First-principles data

Q: What does DFT (PBE) give for LaAgTi2O6 in P4/mmm (remark: doubtful)?
A: The electron effective mass m* is 0.65 m_0.

Task: estimate the DFT-LDA result for CaSnO2 in P4mm.
Answer: calculated minimum vertical band gap 1.787 eV

Q: What does GFN1-xTB (tight binding) give for 2H-SiC in P63mc (started as wurtzite)?
A: The energy relative to the P3m1 phase is -469.2 meV per atom.

Task: estimate the DFT-LDA result for Ti7IrSi8 in Pm.
Answer: near-Fermi-level density of states (DOS, window half-width ≈ 0.4 eV) 0.517 states/eV per atom

Task: estimate the DFT (PBEsol) result for Zn2SSe in P-4m2.
Answer: volume 20.8 A^3/atom

Q: What does DFT (PBEsol) give for Si3CGe2 in Cm (biaxially strained by +1% in the (010) plane)?
A: The length of lattice vector a is 16.02 Å, the b-axis lattice constant is 3.591 Å, the lattice parameter c is 7.434 Å, the ρ is 3.865 g/cm3, the mean nearest-neighbor separation is 2.119 Å and the shortest Ge nearest-neighbour distance is 2.275 Å.

As measured, CdZnSe2 (alloy, F-43m) has a band gap of 2.1 eV (experimental value quoted from Adachi's 2009 compilation).
Task: estimate the PBE0 result for CdZnSe2 in P3m1.
Answer: calculated minimum vertical band gap 2.445 eV

Q: What does PBE+D3(BJ) give for HfTi4S3Se7 in P3m1 (biaxially strained by -1.2% in the (0001) plane)?
A: The near-Fermi-level density of states (DOS, window half-width ≈ 0.4 eV) is 0.284 states/eV per atom, the elastic strain energy is 3.153 meV per atom and the average in-plane normal stress (+ tensile, − compressive) is -1.755 GPa.

Task: estimate the DFT (PBE) result for Ga5AlN6 in Cm (biaxially strained by +3% in the (001) plane).
Answer: volume 12.0 A^3/atom

Q: What does r2SCAN meta-GGA give for CSi2N4 in P2_1/m (+1% uniaxial deformation along [010])?
A: The calculated band-gap energy is 2.22 eV.

Task: estimate the SevenNet-l3i5 (machine-learned potential) result for CrN in P-6m2.
Answer: softest optical mode frequency at q = 0 (negative if unstable) 349.4 cm^-1

Task: estimate the WC result for AgInSn2 in P-6m2.
Answer: volume 25.3 A^3/atom